DFT results

Formula  Symmetry  Theory  Bulk modulus K [GPa]  observed
cristobalite-type BAsO4  I-4  MACE-MPA-0 (machine-learned potential)  47  bulk modulus = 49 GPa (powder, high-pressure X-ray diffraction)
Ga₅AlAs₅P  P3m1  MACE-MPA-0 (machine-learned potential)  73  -
Cu₃TaAs₂I₂  Cmm2  PBEsol  32  -
BiRuO₃  R3c  SevenNet-l3i5 (machine-learned potential)  138  -
Au₅Ag₂  R-3m  EAM (force field)  147  -
Zr₃Ge₃N₈  R-3m  PBEsol  206  -
matlockite-type lanthanum oxide iodide  -  PBE  14  -
CdHgSSe  Pmm2  r2SCAN+rVV10  58  -
PbCd₅Se₅Te  Cm  PET-MAD-S 1.6 (machine-learned potential)  33  -
Be12Cr  I4/mmm  SevenNet-0 (machine-learned potential)  164  -
BC8 carbon  -  rev-vdW-DF2  383  C (diamond, Fd-3m): bulk modulus = 442 GPa
SnAl₂SiO₆  R3  MACE-MPA-0 (machine-learned potential)  173  -